Simulation summary

Task: estimate the HSE06 with spin-orbit coupling result for Hg2GeF6 (space group R3m).
Answer: difference between the direct and fundamental band gaps (HSE06+SOC) 0.50 eV and HSE06 energy gap without minus with spin-orbit interaction 0.03 eV

Q: What does r2SCAN+DMFT at 600 K with U = 0 eV, J = 0 eV and a fixed double counting give for cubic VCo (space group Pm-3m, cubic) (u: 0.0, j: 0.0, double counting: fixed, kelvin: 600, wavelength: 248)?
A: The band gap in the paramagnetic state (DMFT optics) is 0.0 eV, the DMFT-calculated reflectivity R at λ = 248 nm is 68 %, the absorption coefficient at a wavelength of 248 nm from dynamical mean-field theory is 163.5 per μm, the DMFT optical spectral weight below 0.5 eV relative to band theory is 100 %, the solar absorptance α_s of the smooth metallic surface (DMFT) is 37 % and the visible light transmittance of a 10 nm metal film (DMFT) is 12 %.

Task: estimate the r²SCAN result for Pt2Si (space group I4/mmm).
Answer: mass per unit volume 15.00 g/cm3, energy relative to the most stable decomposition products -72 meV/atom, cohesive energy (E_coh) 6.09 eV per atom and D(E_F) 0.23 per eV per atom
Measurements on Pt2Si (I4/mmm) find a density of 15.196 g/cm³ (α, ZrH2 type, at 34 at.% Si, X-ray density).

Q: What does r2SCAN+U give for the (0 1 1) monoclinic Ca2NiTeO6 surface (space group P21/c, monoclinic) (a different cut) (remark: may be polar)?
A: The surface energy γ is 1.90 J/m2.

Q: What does r²SCAN give for rhombohedral LuCuO2 (space group R-3m, rhombohedral)?
A: The r2SCAN phonon thermal conductivity in the a direction at room temperature from Boltzmann transport theory is 18.57 W/(m K), the lattice contribution to the thermal conductivity along b at room temperature (Boltzmann transport, r2SCAN meta-GGA) is 18.57 W/(m K), the lattice thermal conductivity along [001] at room temperature obtained by solving the BTE with r2SCAN force constants is 21.86 W/(m K), the MFP below which phonons contribute 50% of κ_lat at room temperature (r²SCAN, BTE) is 163.6 nm, the isotopically pure average lattice thermal conductivity at room temperature (r2SCAN, BTE) is 19.86 W/(m K) and the proportion of heat-carrying phonon scattering due to four-phonon interactions in an r2SCAN BTE calculation at room temperature is 14.0 %.

Task: estimate the r²SCAN result for orthorhombic Co2AlB2 (space group Cmmm, orthorhombic).
Answer: volume 8.8 Å3/atom

Task: estimate the r²SCAN result for Ca3SbN (space group Pm-3m).
Answer: bulk modulus B 63 GPa

Task: estimate the r²SCAN result for the (10-11) hexagonal Ta2GeC surface (space group P63/mmc, hexagonal).
Answer: surface energy γ 2.23 J/m2

Q: What does derived from displacements and Berry phases for the dielectric response (r2SCAN+U) give for tetragonal RbNa2CrO4 (space group I-42m, tetragonal)?
A: The average frequency ω_avg of the polar lattice vibrations is 163 cm-1.

Q: What does r²SCAN give for Pt6AuZn5 (space group Immm)?
A: The formation energy from the elements is -0.52 eV per atom.

Q: What does optB86b-vdW give for trigonal CaCu2S2 (space group P-3m1, trigonal)?
A: The volume is 17.0 Å3/atom.

Task: estimate the r²SCAN result for rhombohedral Gd6IrO12 (space group R-3, rhombohedral).
Answer: total magnetic moment per atom 0.00 μ_B/atom

Q: What does r²SCAN give for the (11-22) hexagonal Ti5Sn3O surface (space group P63/mcm, hexagonal)?
A: The vacuum work function is 4.01 eV.

Q: What does r²SCAN give for trigonal Zr2NbC3 (space group P-3m1, trigonal)?
A: The mass per unit volume is 6.95 g/cm3, the energy relative to the most stable decomposition products is 3 meV/atom, the cohesive energy (E_coh) is 7.67 eV per atom and the D(E_F) is 0.26 per eV per atom.

Q: What does r²SCAN give for TbNb6Sn6 (space group P6/mmm)?
A: The formation energy from the elements is -0.36 eV per atom.

Task: estimate the r²SCAN result for HfZrCu2Ga2 (space group P-6m2).
Answer: bulk modulus B 136 GPa

Q: What does r²SCAN give for NaZr3Te6 (space group P-3m1)?
A: The formation energy from the elements is -1.09 eV per atom.

Task: estimate the r²SCAN result for tetragonal Pt3CuZn4 (space group I4/mmm, tetragonal).
Answer: bulk modulus B 179 GPa

Q: What does DD-r2SCANH with spin-orbit coupling give for ilmenite-type magnesium metagermanate?
A: The calculated bandgap energy is 7.60 eV.
Experimentally, MgGeO3 (Pbca) has an optical gap of 5.68 eV (polycrystal, 295 K, diffuse reflectance).

Q: What does r²SCAN give for hexagonal AlZr3N2 (space group P63/mmc, hexagonal)?
A: The line resistivity at 8 nm linewidth and 300 K (square cross-section, r2SCAN with any spin-orbit coupling correction) is 83.6 μΩ·cm, the Drude momentum relaxation time of electrons at room temperature in r2SCAN, with any spin-orbit coupling correction included is 10.3 fs, the phonon-limited resistivity at 77 K from the Ziman formula (r2SCAN, including any spin-orbit correction) is 6.22 μΩ·cm, the plasma frequency ω_p (r²SCAN, with any spin-orbit correction) is 2.72 eV, the phonon-limited TCR at room temperature (r2SCAN, including any SOC correction) is 0.419 % per K and the resistivity along the most resistive direction divided by that along the least resistive (r²SCAN, any spin-orbit correction included) is 1.14.

Task: estimate the r²SCAN result for orthorhombic CaHfO3 (space group Pnma).
Answer: volume 12.7 Å3/atom

Task: estimate the r²SCAN result for cubic magnesium orthosilicate (space group Fd-3m, cubic).
Answer: mass per unit volume 3.57 g/cm3, energy relative to the most stable decomposition products 55 meV/atom and cohesive energy (E_coh) 5.80 eV per atom
In the lab, it shows a density of 3.56 g/cm³ (ringwoodite, calculated (X-ray) density, Mg end-member).

Task: estimate the PBEsol result for the (0 0 1) perovskite CaNbO3 surface.
Answer: surface energy γ 1.35 J/m2

Q: What does G₀W₀@r2SCAN give for orthorhombic Hf2TiN (space group Immm, orthorhombic)?
A: The G0W0 quasiparticle lifetime of electrons 2 eV above the Fermi level is 4.0 fs, the G₀W₀ IMFP for 2 eV electrons is 1.4 nm, the G₀W₀ IMFP for 5 eV electrons is 0.4 nm, the G0W0 quasiparticle lifetime of holes 2 eV below the Fermi level is 3.5 fs and the inelastic mean free path (IMFP) of 2 eV holes from G₀W₀ is 1.01 nm.